Simulation summary

monoclinic Cd2As3I (C2/c), (001)-oriented surface, 15.6 Å film by revPBE (remark: doubtful: it includes the strain energy of another functional's geometry) => specific surface energy 0.43 J/m^2
monoclinic NaMg4LaBi4 (P2/m) by PET-MAD-S 1.6 (machine-learned potential) => K_0 35 GPa
monoclinic In2Ga2N3As (Pm), neutral point defect Vac(As), 32-atom cell by PBE => mean radial displacement of the defect's first coordination shell (positive outward) -0.135 Å, maximum atomic displacement in the host lattice 0.435 Å
3R-GaSe, isolated sheet, 3 layers by PBE+D4 => E_vac − E_VBM 5.31 eV; vs experiment: GaSe (P-6m2): ionisation energy = 5.4 eV (ultraviolet photoemission in ultrahigh vacuum)
SnSe2 (Fd-3m), (001) surface, 11.1 Å film by r²SCAN => E_vac − E_VBM 5.92 eV
tetragonal YNi2Si2 (I4/mmm) by PBEsol => unit cell dimension a 3.923 Å, c 9.453 Å; vs experiment: a = 3.959, c = 9.55 Å (diffraction)
Ag, (0001) film, about 7 Å thick, with Cu for the outermost Ag by PBE => average nearest-neighbor distance ⟨d_NN⟩ 2.693 Å, thickness between the outermost atoms 4.208 Å, nearest-neighbour distance from a substitution site to the rest of the slab 2.693 Å
GeSi2N4 (Pm), Sb substituting for Si (site 3 of 4), 12.5% Sb by PBE => unit cell dimension a 7.877 Å, cell parameter along the b axis 3.053 Å, c 7.976 Å, doped-site bond distance d_avg, averaged over the 4 nearest neighbours 2.070 Å, per-atom volume change ΔV/V_0 4.568 %
rutile VO2 (P42/mnm), (001) surface, 7.1 Å film by PBEsol => calculated bandgap energy 0.00 eV; vs experiment: bulk VO2 (P21/c): band gap = 0.6 eV (298 K)
tetragonal ordered Hf0.75Zr0.25O2 (I-42m) by PBE (remark: doubtful) => direction-averaged hole mass m_h (harmonic mean) 1.276 m₀
B11 TiCu, (110)-oriented surface, 8.8 Å film by PBE => vacuum work function 4.33 eV
monoclinic ordered In0.5Al0.5As0.5Sb0.25P0.25 (Pm) by LDA => ΔH_f -0.27 eV per atom